| compound | symmetry | case | experiment | method | remark | result |
|---|---|---|---|---|---|---|
| rhombohedral C2 Sc3 | R-3c, rhombohedral | - | - | r²SCAN | - | a-axis length 5.727 Å; c 16.10 Å |
| Ca2Ga2O5 | Ima2 | Lu substituting for Ca, 12.5% Lu | - | r²SCAN | - | a-axis length 14.68 Å; cell parameter along the b axis 5.572 Å; c 5.364 Å; ⟨d⟩ from the doped site to its 7 NNs 2.338 Å; volumetric strain based on volume per atom 0.937 % |
| monoclinic Sb8 Te3 | C2/m, monoclinic | - | - | r2SCAN+D3(BJ) | - | a-axis length 7.465 Å; cell parameter along the b axis 4.310 Å; c 21.66 Å |
| tetragonal Cu1 P1 Si1 Zr1 | P4/nmm, tetragonal | Zn_Cu, 1-in-8 replacement | - | r²SCAN | - | a-axis length 3.580 Å; c 9.562 Å; ⟨d⟩ from the doped site to its 8 NNs 2.492 Å; volumetric strain based on volume per atom 0.716 % |
| BaNb5O8 | P4/m | - | - | r²SCAN | - | a-axis length 6.626 Å; c 4.118 Å |
| tetragonal Al3 Fe2 Ni1 | P4/mmm, tetragonal | In_Al (next to 6 Al and 8 Fe), 1-in-12 replacement | - | PBEsol | - | a-axis length 2.883 Å; c 8.528 Å; ⟨d⟩ from the doped site to its 14 NNs 2.685 Å; volumetric strain based on volume per atom 2.454 % |
| monoclinic K1 Na1 O6 Ru2 | C2/c, monoclinic | Li_Na, 16.7% Li substitution | - | HSE06 | not the ground state | a-axis length 8.059 Å; cell parameter along the b axis 13.73 Å; c 6.903 Å; ⟨d⟩ from the doped site to its 4 NNs 2.136 Å; volumetric strain based on volume per atom -1.227 % |
| CsMnTe2 | P-1 | Mg substituting for Mn, 1 in 8 | - | r²SCAN | - | a-axis length 3.963 Å; cell parameter along the b axis 7.345 Å; c 10.72 Å; ⟨d⟩ from the doped site to its 5 NNs 2.883 Å; volumetric strain based on volume per atom 0.495 % |
| tetragonal Ni2 Si2 Sm1 | I4/mmm, tetragonal | - | a = 3.997, c = 9.577 Å (diffraction) | PBEsol | - | a-axis length 3.966 Å; c 9.600 Å; calculated density 7.125 g/cm^3; average distance from each atom to its closest neighbor 2.448 Å; closest atom–atom distance 2.293 Å |
| BaH2O7Br2 | C2/c | S substituting for O (site 4 of 4), 1 in 14 | - | r²SCAN | - | a-axis length 13.34 Å; c 9.566 Å; average distance from the impurity site to its closest neighbour 2.141 Å; volumetric strain based on volume per atom 5.980 % |
| cubic Ca4 Ir1 | Pm-3m, cubic | - | - | r²SCAN | - | a-axis length 5.594 Å |
| tetragonal Ge3 Sr1 | I4/mmm, tetragonal | - | a = 7.787, c = 12.062 Å (293 K, synchrotron powder XRD) | r²SCAN | - | a-axis length 7.714 Å; c 12.18 Å |